- Ba2Sr2HfNbTi2O12 [P-4m2]: MACE-MPA-0 (machine-learned potential) (remark: doubtful: the cell and its end members may not have kept one structure) ΔE_mix vs. P4/nmm BaSrHfTiO6 and P4/nmm BaSrNbTiO6 -12.39 meV per atom
- rhombohedral Al4C3, under -1.5% of biaxial strain in the (0001) plane: GGA-PBEsol cell parameter a 3.289 Å, c-axis length 25.10 Å [experiment: unstrained Al4C3 (D7_1, R-3m): a = 3.338, c = 25.117 Å]
- LiNiO2 [I41/amd], (001) surface, 8.3 Å film: GGA-PBEsol work function 4.95 eV
- In3AlS6 [R3]: PET-OMat-S+D3(BJ) (machine-learned potential) G_VRH 28.51 GPa, modulus of elasticity (Hill average) 76.62 GPa, elastic tensor component C11 134.2 GPa, elastic tensor component C12 72.20 GPa, elastic tensor component C13 52.55 GPa, elastic tensor component C33 117.7 GPa
- D1a MoNi4, (001)-oriented surface, 3.5 Å film: GGA-PBEsol calculated bandgap 0.00 eV [experiment: bulk MoNi4 (I4/m): band gap 0 eV (metallic, no gap)]
- NbTiO4 [Cmmm], (010) surface, 3.4 Å film: MACE-MPA-0 (machine-learned potential) surface energy γ 1.07 J m⁻²
- TaSi4C5 [P3m1], substitutional In on the Si site (site 4 of 4), 1 in 28: rev-vdW-DF2 N(E) within ~0.4 eV of EF 0.196 states/eV per atom
- In2Si2O7 [C2/m], neutral Si vacancy defect, 33-atom cell: GGA-PBEsol (remark: doubtful) M_tot per cell 4 Bohr magnetons, maximum site-projected spin moment 0.855 Bohr magnetons
- CeAlSi [I41md], (110)-oriented surface, 4.4 Å film: GGA-PBEsol (remark: doubtful) N(E) within ~0.2 eV of EF 2.348 states/eV per atom, degree of spin polarisation around EF 78.16 %
- MoFeCo2P2 [P-62m], neutral interstitial N atom, 36-atom cell, from the pure elements: PET-OMat-S (machine-learned potential) formation energy E_f 2.29 eV
- GaAlSb2 [P-4m2]: r²SCAN calculated bandgap 0.68 eV
- Th2Cu [I4/mcm], neutral Cu interstitial, 24-atom cell: r²SCAN N(E) within ~0.4 eV of EF 1.047 states/eV per atom
- Hg2In3GaSe8 [C2]: GGA-PBEsol enthalpy of formation -0.44 eV/atom
- rutile-type ZrO2 [P42/mnm], (001) surface, 4.9 Å film: HSE06@PBE calculated direct band gap 4.367 eV [experiment: bulk ZrO2 (monoclinic, P21/c): smallest direct gap 5.3 eV (electron energy loss spectroscopy)]
- PdNi [R-3m], (10-10)-oriented surface, 4.6 Å film: GGA-PBEsol mean nearest-neighbour (NN) spacing 2.428 Å, distance between the top and bottom atomic planes of the slab 3.476 Å, min. internuclear distance 2.362 Å
- TaWS2Se2 [P3m1], substitutional P on the S site (next to 3 Ta), 1 in 8: PBE+D3(BJ) substitutional energy 2.00 eV
- MoW2Se3Te3, 2D sheet: PW91 (remark: doubtful: the cell and its end members may not have kept one structure) ΔE_mix vs. isostructural 2D WSeTe and 2D MoSeTe -1.664 meV per atom
- Li5Sn2 [R-3m], (0001) surface, 19.8 Å film: GGA-PBEsol surface energy γ 0.82 J m⁻²
- Bi2Ti4O11 [C2/m], substitutional Sn on the Bi site, 1 in 4: HSEsol calculated occupied-unoccupied gap 1.445 eV, M_tot per cell 1 Bohr magnetons, maximum site-projected spin moment 0.128 Bohr magnetons
- ZnO [P42/mnm]: rigid-ion Morse (force field) volume 12.1 Å³ per atom [experiment: ZnO (P63mc): volume 11.90 Å³/atom (298 K, diffraction)]
- CdMgBr2I2 [Pmm2], Te substituting for Br (next to 2 Cd), 25% Te: PBE0@PBE (remark: doubtful) calculated maximum bandgap in the neighbourhood of the Fermi energy 1.974 eV
- B31 NiSi, (001)-oriented surface, 8.3 Å film: GGA-PBE N(E) within ~0.2 eV of EF 0.480 states/eV per atom
- TlIn [Imma], (110)-oriented surface, 5.6 Å film: PW91 (remark: doubtful) N(E) within ~0.2 eV of EF 0.626 states/eV per atom
- TiVSi4 [Amm2], (010)-oriented surface, 5.2 Å film: GGA-PBEsol N(E) within ~0.2 eV of EF 0.730 states/eV per atom